## Mo1 V1 in No. 65
GGA-PBEsol results
average volume per atom: 14.1 Å3/atom

## Au1 Nb1 in No. 67
r²SCAN results
electron-phonon resistivity at 300 K: 15.5 uOhm cm

## B20 CoSi, +1.5% uniaxial strain parallel to [111]
HISS results
average volume per atom: 10.2 Å3/atom

## Al2 Pt1 Rh1 in No. 225
HSE results
D(E) averaged from about 0.2 eV below to about 0.2 eV above EF: 0.496 states/eV per atom
⟨vF⟩: 6.630 10⁵ m/s

## Pt1 Rh3 in No. 123, constrained to the PtAu₃ lattice
LDA results
D(E) averaged from about 0.2 eV below to about 0.2 eV above EF: 1.944 states/eV per atom
⟨vF⟩: 3.046 10⁵ m/s

## Cu1 Ir1 Nb2 in No. 123, constrained to the Nb₂IrPd lattice
MS2 results
D(E) averaged from about 0.2 eV below to about 0.2 eV above EF: 0.893 states/eV per atom
⟨vF⟩: 4.445 10⁵ m/s

## Hf1 O7 Si2 V1 in No. 5
WC results
net magnetization: 0.27 μB per atom

## Co1 F6 Ir1 in No. 148, 3 GPa
HSE results
remark: doubtful
calculated energy band gap: 1.68 eV

## Ba1 Nb1 O6 Sc1 Sr1 in No. 8, (001) plane strained biaxially by +1%
PET-MAD-S 1.6 (machine-learned potential) results
strain energy per atom: 2.364 meV per atom
half-trace of the in-plane stress tensor (compression negative): 2.782 GPa

## S1 Se1 Sr6 Te4 in No. 12
optB88-vdW results
remark: doubtful: it includes the strain energy of another functional's geometry
energy relative to the composition-weighted average of Sr₆S₅Se and Sr₆Te₅Se in their C2/m forms: 23.21 meV per atom

## In1 La1 Na2 Te4 in No. 10
HSE results
calculated energy band gap: 0.56 eV

## SC16 GaAs in Pa-3, +3% uniaxial strain along [001]
GFN1-xTB (tight binding) results
min. optical phonon freq. at Γ (imag. as negative): 51.41 1/cm

## B3 P2 Sb1 in No. 156, ε_biax = +1.5% in the (0001) plane, all other strains zero
MGGAC results
calculated energy band gap: 0.80 eV

## Cu6 Ga2 N1 in No. 225
MS2 results
average volume per atom: 11.7 Å3/atom

## Hf1 S5 Se1 Ti1 Zr1 in No. 8
OFR2 results
hole conductivity effective mass (directional harmonic mean): 0.312 mₑ

## Br4 Ca1 Cs2 I2 Sr1 in No. 139
vdW-DF-cx results
ΔEf: -2.40 eV/atom

## S1 Se1 W1 in No. 164, (0001) plane strained biaxially by -2.4%
PBEsol on HSE06 bands with spin–orbit coupling results
isotropically averaged electron mobility μe at 300 K: 287.1 cm2/V·s
average electron mobility μe parallel to the strain plane at 300 K: 281.0 cm2/V·s
electron mobility μ⊥ (perpendicular to the strained plane, T = 300 K): 299.3 cm2/V·s
isotropically averaged hole mobility (T = 300 K): 191.1 cm2/V·s
⟨μh⟩ in the strained plane (300 K): 217.6 cm2/V·s
hole mobility perpendicular to the strained plane at 300 K: 138.3 cm2/V·s

## Cs2 F4 Nb1 in No. 139
GGA-PBEsol results
D(E) averaged from about 0.2 eV below to about 0.2 eV above EF: 0.773 states/eV per atom

## Be4Si3CN8 in C2, -3.6% uniaxial strain along [001]
PET-OMAD-S (machine-learned potential) results
strain energy per atom: 16.02 meV per atom
uniaxial normal stress (compression negative): -17.97 GPa

## Ge1 O3 Zn1 in No. 155, constrained to the ZnSnO₃ lattice
PBEsol+U results
calculated energy band gap: 1.06 eV

## In1 O4 Ta1 in No. 216
HSE results
calculated direct band gap: 5.779 eV

## Ir2 Ru1 in No. 139
rSCAN results
D(E) averaged from about 0.2 eV below to about 0.2 eV above EF: 0.811 states/eV per atom
⟨vF⟩: 6.685 10⁵ m/s

## Cu3Au-type VPt₃, -1% uniaxial strain parallel to [111]
GGA-PBEsol results
remark: doubtful
net magnetization: 0.31 μB per atom
experimental value: unstrained VPt3 (Pm-3m): saturation moment per atom 0.025 μB (4.2 K, high-field magnetization to 150 kOe)

## CdHgZnS3 in Pmm2
Stillinger-Weber (force field) results
arithmetic mean of the Voigt and Reuss shear moduli: 26.84 GPa
polycrystalline Young's modulus (Hill): 71.13 GPa
Poisson's ratio (Hill): 0.325
longitudinal wave speed cL in a polycrystal: 4.268 km s⁻¹
transverse sound velocity vt of the polycrystalline aggregate: 2.173 km s⁻¹
θD^el: 254.5 K

## InGaAl3P5 in R3m
PET-MAD-S 1.6 (machine-learned potential) results
remark: without LO-TO splitting
highest Γ-point phonon frequency: 470 1/cm

## Sc1 Ti1 W4 in No. 216, constrained to the ScTiFe₄ lattice
r²SCAN results
remark: without LO-TO splitting
highest Γ-point phonon frequency: 416 1/cm

## Ag3 Mo1 Ru3 Ta1 in No. 187
GGA-PBEsol results
ΔEf: 0.28 eV/atom

## Ca2 O3 Zn1 in No. 62
r2SCAN+D3(BJ)-ATM results
static dielectric constant: 13.8

## Ir1 Ti5 in No. 65
HSE results
average volume per atom: 15.9 Å3/atom

## Mo1 V5 in No. 12
HSE results
remark: doubtful: it relaxed to a cell whose proportions differ from the given one's by over 8%
calculated energy band gap: 0.00 eV

## Ba1 Cl2 N6 Sr1 in No. 6
GGA-PBEsol results
average electron effective mass: 1.13 mₑ

## Ba1 Mn1 O1 S1 in No. 11, (010) plane strained biaxially by -1%
r²SCAN results
net magnetization: 0.00 μB per atom